crystal  space group  system  lab value  method  result
zinc-blende GaSb  -  external pressure of 2 GPa  GaSb (F-43m) at ambient pressure: shear modulus 34.2 GPa (isotropic average of measured elastic constants), C11 88.5 GPa (single crystal, 298 K, adiabatic), C44 43 GPa; GaSb (cubic, F-43m) at ambient pressure: Young's modulus 76 GPa (298 K); GaSb (zincblende, F-43m) at ambient pressure: C12 40.26 GPa (298 K)  PBEsol  arithmetic mean of the Voigt and Reuss shear moduli 32.55 GPa; Young's modulus (Voigt–Reuss–Hill average) 83.02 GPa; elastic constant C11 91.43 GPa; elastic constant C12 46.62 GPa; elastic constant C44 41.82 GPa
hcp Mg  -  -  shear modulus 17.3 GPa (hcp, polycrystal), Young's modulus 45 GPa (hexagonal), C11 59.7 GPa (hcp, single crystal, 298 K), C12 26.2 GPa (hcp, single crystal, 298 K), C13 21.7 GPa, C33 61.6 GPa (hcp, single crystal, 300 K, adiabatic)  PET-MAD-S 1.6 (machine-learned potential)  arithmetic mean of the Voigt and Reuss shear moduli 20.60 GPa; Young's modulus (Voigt–Reuss–Hill average) 52.27 GPa; elastic constant C11 65.79 GPa; elastic constant C12 30.69 GPa; elastic constant C13 18.29 GPa; elastic constant C33 73.11 GPa
cubic Zn₄Te₃O  P4̄3m  -  -  PBEsol  arithmetic mean of the Voigt and Reuss shear moduli 18.08 GPa; Young's modulus (Voigt–Reuss–Hill average) 49.50 GPa; highest Γ-point phonon frequency of the simulation cell 341.6 cm⁻¹; mixing energy relative to ZnTe and ZnO in the F4̄3m structure 188.8 meV/atom; Poisson's ratio from the Hill-averaged bulk and shear moduli 0.369; polycrystalline longitudinal elastic wave velocity vl 3.823 km/s
cubic Zn₄S₃O  P4̄3m  -  -  PBEsol  arithmetic mean of the Voigt and Reuss shear moduli 34.88 GPa; Young's modulus (Voigt–Reuss–Hill average) 92.64 GPa; highest Γ-point phonon frequency of the simulation cell 395.9 cm⁻¹; mixing energy relative to ZnS and ZnO in the F4̄3m structure 68.16 meV/atom; Poisson's ratio from the Hill-averaged bulk and shear moduli 0.328; polycrystalline longitudinal elastic wave velocity vl 5.492 km/s
cubic Ca₂Pb  Fm3̄m  -  -  PBEsol  arithmetic mean of the Voigt and Reuss shear moduli 20.29 GPa; Young's modulus (Voigt–Reuss–Hill average) 49.92 GPa; elastic constant C11 62.54 GPa; elastic constant C12 14.98 GPa; elastic constant C44 18.25 GPa
trigonal CaGaSiH  P3m1  -  -  PBEsol  arithmetic mean of the Voigt and Reuss shear moduli 45.19 GPa; Young's modulus (Voigt–Reuss–Hill average) 108.2 GPa; elastic constant C11 164.4 GPa; elastic constant C12 47.15 GPa; elastic constant C13 24.74 GPa; elastic constant C33 69.25 GPa
tetragonal Ti₂WAl₅  P4/mmm  -  -  PET-OMAD-S (machine-learned potential)  arithmetic mean of the Voigt and Reuss shear moduli 68.03 GPa; Young's modulus (Voigt–Reuss–Hill average) 172.5 GPa; elastic constant C11 180.7 GPa; elastic constant C12 120.5 GPa; elastic constant C13 84.75 GPa; elastic constant C33 177.4 GPa
half-Heusler YNiSb  -  -  -  PBEsol  arithmetic mean of the Voigt and Reuss shear moduli 61.91 GPa; Young's modulus (Voigt–Reuss–Hill average) 154.2 GPa; elastic constant C11 207.4 GPa; elastic constant C12 47.79 GPa; elastic constant C44 52.20 GPa
rhombohedral BaHgO₂  R3̄m  -  -  PBEsol  arithmetic mean of the Voigt and Reuss shear moduli 11.85 GPa; Young's modulus (Voigt–Reuss–Hill average) 33.06 GPa; elastic constant C11 64.08 GPa; elastic constant C12 31.73 GPa; elastic constant C13 45.55 GPa
trigonal Y₃Cu₂Au  P3̄m1  -  -  PET-OMAD-S (machine-learned potential)  arithmetic mean of the Voigt and Reuss shear moduli 32.78 GPa; Young's modulus (Voigt–Reuss–Hill average) 86.38 GPa; highest Γ-point phonon frequency of the simulation cell 149.0 cm⁻¹; mixing energy relative to YCu and YAu in the Pm3̄m structure 2.901 meV/atom; Poisson's ratio from the Hill-averaged bulk and shear moduli 0.317; polycrystalline longitudinal elastic wave velocity vl 3.961 km/s
tetragonal IrCuAl₂  P4/mmm  -  -  PET-OMAD-S (machine-learned potential)  arithmetic mean of the Voigt and Reuss shear moduli 71.98 GPa; Young's modulus (Voigt–Reuss–Hill average) 189.1 GPa; elastic constant C11 246.7 GPa; elastic constant C12 122.3 GPa; elastic constant C13 148.9 GPa; elastic constant C33 193.7 GPa
AlB2-type TaB₂  P6/mmm  -  shear modulus 228 GPa (powder), Young's modulus 550 GPa  PET-OMAD-S (machine-learned potential)  arithmetic mean of the Voigt and Reuss shear moduli 181.9 GPa; Young's modulus (Voigt–Reuss–Hill average) 445.1 GPa; elastic constant C11 521.3 GPa; elastic constant C12 123.1 GPa; elastic constant C13 190.3 GPa; elastic constant C33 372.8 GPa
CsCl-type ScRu  -  -  Young's modulus 155 GPa (B2)  PET-OMAD-S (machine-learned potential)  arithmetic mean of the Voigt and Reuss shear moduli 48.81 GPa; Young's modulus (Voigt–Reuss–Hill average) 131.3 GPa; elastic constant C11 227.2 GPa; elastic constant C12 98.07 GPa; elastic constant C44 40.43 GPa; Poisson's ratio from the Hill-averaged bulk and shear moduli 0.345
wurtzite AlN  -  -  shear modulus 127 GPa (ceramic, hot pressed, 1% porosity), Young's modulus 340 GPa (ceramic, 98% AlN), C11 410 GPa (wurtzite, 300 K), C12 140 GPa (wurtzite, 300 K), C13 98.9 GPa (single crystal, 300 K)  PBEsol  arithmetic mean of the Voigt and Reuss shear moduli 119.8 GPa; Young's modulus (Voigt–Reuss–Hill average) 300.1 GPa; elastic constant C11 381.4 GPa; elastic constant C12 137.7 GPa; elastic constant C13 107.4 GPa
CaWO4  I41/a  -  shear modulus 37.18 GPa (tetragonal, 295 K, Hill average of measured adiabatic single-crystal elastic constants), Young's modulus 96 GPa, C11 143 GPa (single crystal, 293 K), C12 63.501 GPa (single crystal), C13 39.2 GPa (tetragonal, single crystal, 298 K), C33 128 GPa (single crystal, 293 K)  PBEsol  arithmetic mean of the Voigt and Reuss shear moduli 28.71 GPa; Young's modulus (Voigt–Reuss–Hill average) 77.07 GPa; elastic constant C11 142.8 GPa; elastic constant C12 70.66 GPa; elastic constant C13 45.88 GPa; elastic constant C33 128.4 GPa
wurtzite SiGe  -  -  -  PBEsol  arithmetic mean of the Voigt and Reuss shear moduli 57.37 GPa; Young's modulus (Voigt–Reuss–Hill average) 139.4 GPa; elastic constant C11 168.0 GPa; elastic constant C12 45.55 GPa; elastic constant C13 28.77 GPa